DFT results

When MgSiO3 (Pbca) is measured, the volume is 10.43 Å³/atom (diffraction). When MgSiO3 (space group Pmma) is calculated with r²SCAN+D3(BJ), the mean atomic volume is 10.7 Å³/atom.
We ran rVV10 on Hf2TaSe4Te2 (space group P3m1) (+0.5% uniaxial strain along [1-100]) and found that its mean atomic volume is 26.6 Å³/atom.
We ran LDA on In2Ga4PAs5 (space group Pmm2) and found that its mean atomic volume is 23.4 Å³/atom.
When ZnCuAs (space group P6₃mc, #186) (under biaxial strain of +0.8% in the (112̄0) plane) is calculated with LDA, the mean atomic volume is 17.3 Å³/atom.
When In₃Ti (space group I4/mmm, #139) is calculated with rev-vdW-DF2, the mean atomic volume is 21.4 Å³/atom.
When SnSi3Ge6 (space group Cm) (at 4 GPa) is calculated with GFN1-xTB (tight binding), the mean atomic volume is 23.1 Å³/atom.
When Rh₂Ir (space group P3̄m1, #164) is calculated with r2SCAN, the mean atomic volume is 13.9 Å³/atom.
We ran BEEF-vdW on AlRuBiLaO₆ (space group R3, #146) (external pressure of 6 GPa) and found that its mean atomic volume is 11.7 Å³/atom.
When ScLuTe₂BrCl (space group Pmm2, #25) is calculated with rVV10, the mean atomic volume is 31.5 Å³/atom.
When RuNb₃ (space group Fm3̄m, #225) (external pressure of 5 GPa) is calculated with HSE06, the mean atomic volume is 16.0 Å³/atom.
When NiVSrAs₂ (space group I4̄m2, #119) is calculated with MACE-MPA-0 (machine-learned potential), the mean atomic volume is 20.0 Å³/atom.
We ran PBEsol on Mo₃HfC₄ (space group Cmmm, #65) and found that its mean atomic volume is 10.6 Å³/atom.